* BiGa (P4/nmm, #129): GGA-PBEsol volume per atom 25.7 Å3/atom
* InSe (R3m, #160): DFT-LDA volume per atom 27.7 Å3/atom
* Ti₅NiBPb₂ (Amm2, #38): GGA-PBEsol volume per atom 16.3 Å3/atom
* TaMoN2 (Imm2): GGA-PBEsol volume per atom 10.2 Å3/atom
* alpha-PbO: r2SCAN+rVV10 volume per atom 19.7 Å3/atom [experiment: volume 19.64 Å³/atom (2 K, diffraction)]
* AlBNAs (P6̄m2, #187): PET-MAD-S 1.6+D3(BJ) (machine-learned potential) volume per atom 15.9 Å3/atom
* TiSiO4 (Pmc21): PET-OMat-S (machine-learned potential) volume per atom 19.6 Å3/atom
* Zr₃ScN (Cmcm, #63): GGA-PBEsol volume per atom 18.7 Å3/atom
* NbP (I41md): r²SCAN volume per atom 16.0 Å3/atom
* PtZrS₂Se₂ (Pm, #6): rev-vdW-DF2 volume per atom 21.8 Å3/atom
* Al₂VScSb₂ (F222, #22): GGA-PBEsol volume per atom 18.6 Å3/atom
* LuY₃O₆ (Cm, #8): r²SCAN volume per atom 13.3 Å3/atom
* ZrHfO₄ (I4₁/a, #88): GGA-PBEsol volume per atom 11.0 Å3/atom
* 3R-WS₂: PET-OMat-S+D3(BJ) (machine-learned potential) volume per atom 17.6 Å3/atom [experiment: volume 17.74 Å³/atom (diffraction)]
* Sn3PbSSe2Te (Pmmm): PET-OMat-S (machine-learned potential) volume per atom 28.8 Å3/atom
* Sn₂S₃Te (Imm2, #44): GGA-PBE volume per atom 27.0 Å3/atom
* CdMgSi₂As₄ (I4̄, #82): r²SCAN volume per atom 23.6 Å3/atom
* RbAuIBr2 (P-1): GGA-PBEsol volume per atom 34.7 Å3/atom
* α-AlNaO₂ (R3̄m, #166): GGA-PBE volume per atom 9.8 Å3/atom
* ZrHfCo₄Si₃Ge (Amm2, #38): GGA-PBE volume per atom 13.7 Å3/atom
* MnP-type ZrTe: GGA-PBEsol volume per atom 23.8 Å3/atom [experiment: volume 24.20 Å³/atom (293 K, diffraction)]
* AlIn₄Sb₄As (P1, #1): PET-OMat-S (machine-learned potential) volume per atom 33.6 Å3/atom
* TiHfSr₂O₆ (I4/m, #87): MACE-MPA-0 (machine-learned potential) volume per atom 13.1 Å3/atom
* WTiV2O8 (Pm): GGA-PBEsol volume per atom 10.3 Å3/atom
* AlCd₂Pd (Pm, #6): MACE-MPA-0 (machine-learned potential) volume per atom 19.3 Å3/atom
* VWO4 (Pc): GGA-PBE volume per atom 10.2 Å3/atom
* Pb₃SnSeS₃ (Pm3̄m, #221): DFT-LDA volume per atom 24.8 Å3/atom
* Ni4Fe3Pt (I4/mmm): EAM (force field) volume per atom 11.2 Å3/atom
* PbSnBa₂O₆ (Fm3̄m, #225): GGA-PBEsol volume per atom 15.0 Å3/atom
* Al₃InO₆ (Cm, #8): GGA-PBE volume per atom 10.9 Å3/atom
* β-tin-type InSb: GGA-PBEsol volume per atom 26.7 Å3/atom [experiment: InSb (F-43m): volume 33.98 Å³/atom (diffraction)]
* Hg₂K (Imma, #74): PET-MAD-S 1.6 (machine-learned potential) volume per atom 31.7 Å3/atom [experiment: volume 30.55 Å³/atom (diffraction)]